formula  symmetry  system  method  result  expt.
Nb2RuCu3  P63/mmc  -  DFT-PBEsol  mass per unit volume 9.599 g/cm3; average nearest-neighbor distance ⟨dNN⟩ 2.524 Å; length of lattice vector a 4.770 Å; c lattice constant 8.385 Å; ⟨dNN⟩ (Cu site, 12-fold coordination) 2.663 Å  -
carbon diselenide (CSe2)  No. 136  pressure: 0.5 GPa, input structure: P42/mnm  HSE06+D3  mass per unit volume 2.993 g/cm3; average nearest-neighbor distance ⟨dNN⟩ 1.684 Å; d_min(C–any atom) 1.684 Å  -
CoFeV2Ta4  No. 123  -  DFT-PBEsol  mass per unit volume 13.48 g/cm3; average nearest-neighbor distance ⟨dNN⟩ 2.652 Å; length of lattice vector a 3.077 Å; c lattice constant 24.48 Å; ⟨dNN⟩ (Co site, 8-fold coordination) 2.644 Å  -
Y3TaCo8  R3m  -  DFT-PBEsol  mass per unit volume 9.137 g/cm3; average nearest-neighbor distance ⟨dNN⟩ 2.553 Å; length of lattice vector a 4.909 Å; c lattice constant 24.01 Å; ⟨dNN⟩ (Ta site, 16-fold coordination) 2.876 Å  -
TaSn3TeSe7  No. 6  -  rVV10  mass per unit volume 6.114 g/cm3; average nearest-neighbor distance ⟨dNN⟩ 2.720 Å; length of lattice vector a 6.162 Å; lattice parameter b 3.841 Å; c lattice constant 13.97 Å; lattice angle β of the conventional cell 90.33 deg  -
MnFeSe3  No. 11  -  DFT-PBEsol  mass per unit volume 6.814 g/cm3; average nearest-neighbor distance ⟨dNN⟩ 2.383 Å; length of lattice vector a 6.040 Å; lattice parameter b 3.452 Å; c lattice constant 8.326 Å; lattice angle β of the conventional cell 102.5 deg  -
plutonium monoselenide (PuSe)  No. 221  -  DFT-PBEsol  mass per unit volume 12.34 g/cm3; average nearest-neighbor distance ⟨dNN⟩ 3.045 Å; length of lattice vector a 3.516 Å; ⟨dNN⟩ (Se site, 8-fold coordination) 3.045 Å  -
SnIrCuSe4  No. 74  -  DFT (r2SCAN)  mass per unit volume 7.475 g/cm3; average nearest-neighbor distance ⟨dNN⟩ 2.487 Å; length of lattice vector a 7.571 Å; lattice parameter b 7.605 Å; c lattice constant 10.65 Å; ⟨dNN⟩ (Ir site, 6-fold coordination) 2.523 Å  -
Al3NbCN3  No. 156  -  DFT (r2SCAN)  mass per unit volume 5.015 g/cm3; average nearest-neighbor distance ⟨dNN⟩ 2.083 Å; length of lattice vector a 2.911 Å; c lattice constant 10.28 Å; ⟨dNN⟩ (Al site, 6-fold coordination) 2.087 Å  -
Al3Ru4Mo  No. 65  Cmmm ordering, 42% unlike pairs  DFT (r2SCAN)  mass per unit volume 8.831 g/cm3; average nearest-neighbor distance ⟨dNN⟩ 2.592 Å; length of lattice vector a 6.015 Å; lattice parameter b 12.06 Å; c lattice constant 6.024 Å  -
Ga2Cu2Ba  No. 129  -  DFT-PBEsol  mass per unit volume 6.805 g/cm3; average nearest-neighbor distance ⟨dNN⟩ 2.676 Å; length of lattice vector a 4.373 Å; c lattice constant 10.31 Å; ⟨dNN⟩ (Ba site, 16-fold coordination) 3.378 Å  -
silver aluminum selenide (AgAlSe2)  No. 33  -  hybrid DFT (HSE06)  mass per unit volume 4.883 g/cm3; average nearest-neighbor distance ⟨dNN⟩ 2.457 Å; length of lattice vector a 6.978 Å; lattice parameter b 8.415 Å; c lattice constant 6.781 Å; ⟨dNN⟩ (Se site, 4-fold coordination) 2.537 Å  AgAlSe2 (chalcopyrite, I-42d): density 5.07 g/cm³ (X-ray)
LiNi8  No. 139  -  DFT (r2SCAN)  mass per unit volume 8.332 g/cm3; average nearest-neighbor distance ⟨dNN⟩ 2.435 Å; length of lattice vector a 7.379 Å; c lattice constant 3.488 Å; ⟨dNN⟩ (Ni site, 12-fold coordination) 2.460 Å  -
MgCuF6  C2/m  -  DFT-PBEsol  mass per unit volume 3.149 g/cm3; average nearest-neighbor distance ⟨dNN⟩ 1.881 Å; length of lattice vector a 5.980 Å; lattice parameter b 8.025 Å; c lattice constant 5.334 Å; lattice angle β of the conventional cell 123.7 deg  -
VKCs2F6  No. 225  -  DFT (r2SCAN)  mass per unit volume 4.230 g/cm3; average nearest-neighbor distance ⟨dNN⟩ 2.264 Å; length of lattice vector a 9.036 Å; ⟨dNN⟩ (V site, 6-fold coordination) 1.951 Å  density 4.2 g/cm³ (elpasolite, powder), a = 9.047 Å (diffraction)
V6O  P-31m  -  DFT (r2SCAN)  mass per unit volume 6.171 g/cm3; average nearest-neighbor distance ⟨dNN⟩ 1.984 Å; length of lattice vector a 4.646 Å; c lattice constant 4.630 Å; mean radius of the first coordination shell around the vanadium site 1.984 Å  -
Pt2VS6  No. 148  AFM stacking of FM (10-11) layers  r²SCAN+rVV10  mass per unit volume 6.262 g/cm3; average nearest-neighbor distance ⟨dNN⟩ 2.388 Å  -
GaSbAl4N2P4  No. 8  -  hybrid DFT (HSE06)  mass per unit volume 3.489 g/cm3; average nearest-neighbor distance ⟨dNN⟩ 2.067 Å; length of lattice vector a 6.321 Å; lattice parameter b 10.79 Å; c lattice constant 6.511 Å; lattice angle β of the conventional cell 104.8 deg  -
Au2CuSn  P4/mmm  -  DFT (r2SCAN)  mass per unit volume 13.71 g/cm3; average nearest-neighbor distance ⟨dNN⟩ 2.900 Å; length of lattice vector a 4.150 Å; c lattice constant 4.051 Å; ⟨dNN⟩ (Au site, 12-fold coordination) 2.911 Å  -
Hg3BeS4  No. 215  +2.4% biaxial strain parallel to (001)  hybrid DFT (HSE06)  mass per unit volume 6.712 g/cm3; average nearest-neighbor distance ⟨dNN⟩ 2.315 Å; distance from mercury to the closest atom in its first coordination shell 2.570 Å; distance from Hg to its farthest first-shell neighbor 2.585 Å; lattice strain Δd/d0 of the (001) planes -3.087 %  -
PdHf3  No. 223  -  DFT (r2SCAN)  mass per unit volume 13.56 g/cm3; average nearest-neighbor distance ⟨dNN⟩ 2.778 Å; length of lattice vector a 5.397 Å; ⟨dNN⟩ (Hf site, 14-fold coordination) 3.136 Å  -
Sc2Ga3  Immm  -  DFT (r2SCAN)  mass per unit volume 5.301 g/cm3; average nearest-neighbor distance ⟨dNN⟩ 2.654 Å; length of lattice vector a 3.895 Å; lattice parameter b 5.709 Å; c lattice constant 8.426 Å; mean radius of the first coordination shell around the gallium site 2.793 Å  -
WVGe  No. 129  -  DFT (r2SCAN)  mass per unit volume 11.12 g/cm3; average nearest-neighbor distance ⟨dNN⟩ 2.532 Å; length of lattice vector a 3.676 Å; c lattice constant 6.794 Å; ⟨dNN⟩ (V site, 5-fold coordination) 2.591 Å  -
CoNaCs2C6N6  No. 225  -  hybrid DFT (HSE06)  mass per unit volume 2.543 g/cm3; average nearest-neighbor distance ⟨dNN⟩ 1.627 Å; length of lattice vector a 10.96 Å; ⟨dNN⟩ (Na site, 6-fold coordination) 2.445 Å  -